## LaPtAs (P6̄m2)
r²SCAN+rVV10 results
volume: 22.3 Å³/atom

## SmAu₂Ge₂ (I4/mmm)
DFT-PBEsol results
PBEsol gap of the bands other than f, at the valence in the Hubbard-I limit: 0.0 eV

## CoSc2CrO6 (R3)
DFT-PBE results
formation energy: -2.45 eV/atom

## ZrAs (Cmcm)
DFT-PBE results
density: 7.00 g/cm³
energy above competing phases: 223 meV/atom
cohesive energy: 5.53 eV/atom
states at Fermi level: 0.85 per eV per atom

## Mg₂TeBr₂ (R3̄m)
vdW-DF-cx results
net magnetic moment: 0.00 μB/atom

## CsRbTe2 (Pmc21)
r²SCAN+rVV10 results
density: 4.74 g/cm³
energy above competing phases: 9 meV/atom
cohesive energy: 2.71 eV/atom

## Y₂Mn₂NiSi₃ (P4/nmm)
DFT-PBEsol results
density: 5.61 g/cm³
states at Fermi level: 0.71 per eV per atom

## Tl₂LuF₅ (Cmcm)
DFT-r2SCAN results
volume: 18.1 Å³/atom

## Ba₂RuO₃(BO₃) (R3m)
DFT-r2SCAN results
density: 5.79 g/cm³
energy above competing phases: 59 meV/atom
cohesive energy: 5.72 eV/atom

## β-lithium aluminide
DFT-r2SCAN results
density: 1.77 g/cm³
energy above competing phases: -16 meV/atom
cohesive energy: 2.78 eV/atom
states at Fermi level: 0.16 per eV per atom
observed: density = 1.725 g/cm³ (δ, cubic)

## Be₂AlB₆ (Immm)
r²SCAN+rVV10 results
formation energy: 0.33 eV/atom

## Sr₂Sb₂O₂S₃ (P1̄)
DD-r²SCANH with spin-orbit coupling results
computed band gap: 2.32 eV
observed: Sr2Sb2O2S3 (P21/c): band gap = 2.44 eV (powder, diffuse reflectance)